Compound; Space group; System; experimental value; Method; Remark; Result
SnBiSbTe4; -; 2D sheet, biaxial in-plane strain ε = -3%; -; GLLB-SC; doubtful; effective mass of electrons 0.13 m0
Sc2In3Al2N7; No. 160; uniaxially strained by +0.5% along [0001]; -; DFT (r2SCAN); -; atomic volume 11.1 Å³ per atom
ordered PtS0.5Se1.5; No. 11; -; -; PBE+D3(BJ); -; "minimum distance from Pt to its nearest neighbors 2.409 Å; maximum distance from Pt to its first-shell neighbors 2.531 Å"
ordered TaAs0.5P0.5; No. 44; -; -; DFT (PBEsol); -; "a-axis lattice constant 3.350 Å; cell length b 3.391 Å; c 11.45 Å; mass density 11.94 g/cm³; mean nearest-neighbour (NN) spacing 2.537 Å"
orthorhombic PVO4; No. 63; -2.25% isotropic strain within the (001) plane; unstrained PVO4 (Cmcm): volume 10.65 Å³/atom (diffraction); PET-OMat-S (machine-learned potential); -; atomic volume 11.0 Å³ per atom
wurtzite zinc monosulfide; No. 186; ε_biax = -2.4% in the (0001) plane, all other strains zero; -; Stillinger-Weber (force field); -; "strain-induced change in total energy 16.76 meV atom⁻¹; ⟨σ_∥⟩ (tension positive) -6.843 GPa"
WMo3Se8; P-6m2; -1% uniaxial strain along [1-100]; -; rev-vdW-DF2; -; atomic volume 20.8 Å³ per atom
PbSi3C4; Pmm2; on the lattice of SnSi3C4; -; GFN1-xTB (tight binding); -; lowest ω_opt(Γ) (< 0 if imaginary) 126.5 1/cm